Calculated properties

crystal	symmetry	system	observed	functional	remark	result
zinc blende carborundum	-	(110) facet, 10.9 Å thick hydrogen-passivated film	bulk SiC (3C, F-43m): smallest direct gap = 6.0 eV (298 K)	HSE06@PBE	-	calculated direct band gap 2.843 eV
6R-tantalum disulphide	-	ultrathin sheet, 4 monolayers	TaS2 (P63/mmc): work function = 5.6 eV	optB88-vdW	doubtful	WF 6.18 eV
Ni₃Ga₂Sb₂	C2/m	-	-	LDA	doubtful: it includes the strain energy of another functional's geometry	formation energy -0.19 eV atom⁻¹
Li₄SrS₂Br₂	P4/mmm	Ag-for-Li substitution, 1-in-16 replacement	-	PBE	-	calculated maximum bandgap in the neighbourhood of the Fermi energy 2.652 eV; calculated energy gap between occupied and unoccupied states 2.652 eV
Ge₂BiSbTe₅	Cm	-	-	PET-OMat-S (machine-learned potential)	without LO-TO splitting	highest phonon wavenumber at q = 0 (without LO–TO splitting) 166 cm-1
orthorhombic KCNS	-	(010) facet, 6.6 Å thick	-	PBE	-	EA 1.75 eV
Nb₆AsP₅	C2	-	-	PBE	-	lattice parameter a 4.764 Å; b-axis lattice constant 11.48 Å; c lattice constant 7.519 Å; conventional unit cell angle β 108.2 deg
β-nickel monoaluminide	-	(110) facet, 12.1 Å thick	-	PBEsol	-	near-Fermi-level density of states (DOS, window half-width ≈ 0.2 eV) 0.470 states/eV per atom
Zr₄CN	Cmmm	-	-	PBEsol	-	lattice parameter a 7.637 Å; b-axis lattice constant 7.661 Å; c lattice constant 3.323 Å
InAl₂N₃	P3m1	(11-20) facet, 6.5 Å thick	-	HSE06@PBE	-	ionization energy 6.17 eV
ZnGeN₂ (zinc germanium dinitride)	R3m	(11-20) facet, 6.4 Å thick	-	PBE	-	ionization energy 5.62 eV
TiSi (titanium monosilicide)	-	slab model of the (001) surface, slab thickness of about 10 Å	-	PBEsol	-	WF 4.14 eV
ordered AlSb₀.₅P₀.₅	R3m	(11-20) facet, 4.1 Å thick	-	PBEsol	-	mean nearest-neighbour (NN) spacing 2.386 Å; height difference between the highest and lowest nuclei in the film 2.974 Å; closest atom–atom distance 2.303 Å
AgCu₄Al₅	Cm	neutral Cu vacancy (next to 2 Ag, 7 Al and 3 Cu), supercell of 30 atoms	-	PBE	-	near-Fermi-level density of states (DOS, window half-width ≈ 0.4 eV) 0.210 states/eV per atom
Ga2AlP2Sb	P3m1	(11-20) surface, 8.1 Å film	-	PW91	-	EA 3.93 eV
SnZnSe₂	R3m	ultrathin sheet, 2 monolayers	-	r2SCAN+D3(BJ)	-	calculated direct band gap 0.926 eV
Hf₂Zr₂CN₃	C2/m	-	-	MACE-MPA-0 (machine-learned potential)	-	cell volume per atom 12.1 Å³/atom
ordered In₀.₅Ga₀.₅Se₀.₅Te₀.₅	-	ultrathin sheet	-	LDA	doubtful	ionization energy 5.26 eV
AlB₄N₄P	R3m	Zn-for-B substitution (site 4 of 4), 1-in-16 replacement	-	LDA	doubtful: it includes the strain energy of another functional's geometry	energy of substitution 3.54 eV
zinc blende aluminium arsenide	-	(110) facet, 8.0 Å thick	bulk AlAs (zincblende, F-43m): band gap = 2.15 eV (298 K)	GLLB-SC	-	calculated band gap Eg 2.32 eV
Sb₂SeSI₂	Pmc2₁	-	-	r2SCAN+rVV10	doubtful: it includes the strain energy of another functional's geometry	formation energy -0.51 eV atom⁻¹
Ni3Cu3Sb2	P-4m2	Pb substituting for Sb (next to 8 Cu and 4 Ni), 1 in 8	-	r²SCAN	-	near-Fermi-level density of states (DOS, window half-width ≈ 0.4 eV) 0.488 states/eV per atom
InGa3Al2P6	C2	-	-	MACE-MPA-0 (machine-learned potential)	-	formation energy -0.45 eV atom⁻¹
ordered GaP₀.₂As₀.₈	Cm	Ge-for-As substitution (site 1 of 4), 1-in-20 replacement	-	PET-OMat-S (machine-learned potential)	-	energy of substitution 0.92 eV
CsRb₆Na₅O₁₂	Pmm2	-	-	r²SCAN	-	mean bond length at the Na site for 6-fold coordination 2.503 Å
ordered Sn₀.₅Ge₀.₅S₂	I-4	-	-	PBEsol	-	me* 0.33 m_0
Ti₂CN	P4/mmm	-	-	PBE	-	cell volume per atom 9.8 Å³/atom
BiSb₃SeTe₅	Cm	(010) facet, 4.3 Å thick	-	PBE	-	mean nearest-neighbour (NN) spacing 2.757 Å; height difference between the highest and lowest nuclei in the film 4.617 Å; closest atom–atom distance 2.583 Å
Sr (strontium)	Im-3m	(001) facet, 16.3 Å thick	-	r²SCAN	-	mean nearest-neighbour (NN) spacing 4.173 Å; height difference between the highest and lowest nuclei in the film 14.61 Å; closest atom–atom distance 4.149 Å
CuSnO₂	P4mm	ultrathin sheet, 2 monolayers	-	LDA	-	cleavage energy Ecl 0.24 J m⁻²
MnFeNi₂	P4mm	(110) facet, 3.5 Å thick	-	PBE	-	WF 4.54 eV
SiCO4	C2221	-	-	SevenNet-0+D3(BJ) (machine-learned potential)	without LO-TO splitting	highest phonon wavenumber at q = 0 (without LO–TO splitting) 1141 cm-1